According to HSE06 hybrid DFT, BaSrBiVO6 (space group #146) (keeping the BaSrBiSbO6 lattice) has a calculated Eg of 3.04 eV. At the DFT (PBEsol) level, lutetium tantalum oxide (LuTaO4) (space group #36) shows a calculated Eg of 3.54 eV. According to r2SCAN+D3(BJ), Y2H2SeS3 (space group #6) has an electron band mass of 1.09 m₀. According to r2SCAN+rVV10, 3R-WS2 (space group #160) (under uniaxial strain of +1.2% in the [1-100] direction) has a volume of 18.2 A^3/atom. Measurements on unstrained WS2 (R3m) find a volume of 17.74 Å³/atom (diffraction). At the MACE-MPA-0 (machine-learned potential) level, Ta2MoC2Si (space group #107) shows a modulus of rigidity (Hill average) of 83.62 GPa, an isotropic Young's modulus in the Voigt–Reuss–Hill (VRH) scheme of 224.5 GPa, an elastic stiffness constant C11 of 412.7 GPa, an elastic stiffness constant C12 of 232.4 GPa, an elastic stiffness constant C13 of 137.8 GPa and an elastic stiffness constant C33 of 337.2 GPa. At the DD-RSH-CAM level, Ba2Ca2SiGeS8 (space group #6) shows a calculated Eg of 4.36 eV. At the MS1 level, MgPtPd2 intermetallic (space group #123) shows a volume of 14.8 A^3/atom. At the rVV10 level, HgCPN (space group P21/m) shows an electron band mass of 0.95 m₀. According to r2SCAN meta-GGA, ordered HfTe0.25Se0.75 (space group #5) has a theoretical density of 10.95 g/cm^3, an average nearest-neighbor distance of 2.730 angstrom, an a-axis length of 5.112 angstrom, a unit cell dimension b of 12.52 angstrom, a lattice constant c of 5.111 angstrom and a β angle of the conventional unit cell of 90.26 degrees. At the PET-OMat-S (machine-learned potential) level, YMn2Ga2 intermetallic (space group #139) (remark: not the ground state) shows a modulus of rigidity (Hill average) of 37.47 GPa, an isotropic Young's modulus in the Voigt–Reuss–Hill (VRH) scheme of 96.74 GPa, an elastic stiffness constant C11 of 88.22 GPa, an elastic stiffness constant C12 of 61.87 GPa, an elastic stiffness constant C13 of 69.59 GPa and an elastic stiffness constant C33 of 137.2 GPa. At the MACE-MPA-0 (machine-learned potential) level, Zn5S3Te2 (space group C2) shows an elastic Debye temperature θD of 270.3 K. According to rVV10, TlGaSSe (space group P63mc) (+2.4% biaxial strain in the (0001) plane) (remark: without LO-TO splitting) has an ω_max(Γ) of 245 cm-1. According to PET-MAD-S 1.6 (machine-learned potential), InGa2AlSb4 (space group P3m1) has a bulk modulus B0 of 47 GPa. At the DFT (PBEsol) level, Rb2Cu2OSe (space group #38) (remark: doubtful) shows a harmonic mean of the directional hole effective masses of 0.560 m₀. At the HSE06 hybrid DFT level, Ca2BeN2 (space group I4/mmm) (on the lattice of Sr2BeN2) shows a calculated Eg^dir of 1.748 eV. According to MACE-MPA-0 (machine-learned potential), calcium hafnium oxide (CaHfO3) (space group #63) has a largest normal-mode wavenumber at the simulation cell's Brillouin-zone center of 733.1 cm-1. At the DFT (PBEsol) level, manganese cobalt germanide (Mn2CoGe) (space group #216) (under uniaxial strain of -0.75% in the [001] direction) (remark: doubtful) shows a lowest zone-center optical phonon frequency (negative if imaginary) of 218.1 cm-1. According to DFT (PBEsol), ordered Hf0.25Zr0.75O2 (space group #21) has an enthalpy of formation of -3.49 eV per atom. At the HSE06 hybrid DFT level, Mg3S2Se (space group #160) shows a calculated Eg^dir of 3.838 eV. At the r2SCAN meta-GGA level, In7PAs6 (space group #160) (at a pressure of 4 GPa) shows a volume of 26.5 A^3/atom. At the DFT (PBEsol) level, SrGeBr (space group #166) (remark: doubtful: it relaxed to a cell whose proportions differ from the given one's by over 8%) shows a volume of 33.2 A^3/atom. According to WC, tetragonal scheelite BiVO4 (space group I41/a) (+2% biaxial strain in the (001) plane) has a calculated Eg^dir of 2.129 eV. According to AM05, MgYScIn intermetallic (space group #216) has a lowest zone-center optical phonon frequency (negative if imaginary) of 141.2 cm-1. At the r2SCAN+D3(BJ)-ATM level, zinc zirconium titanium nitride (Zn3Zr2TiN6) (space group #157) shows a mean electronic dielectric constant ε∞ of 8.600, a long-wavelength refractive index n∞ averaged over polarisation directions of 2.933 and a birefringence n∥ − n⊥ relative to the optic axis of -0.351.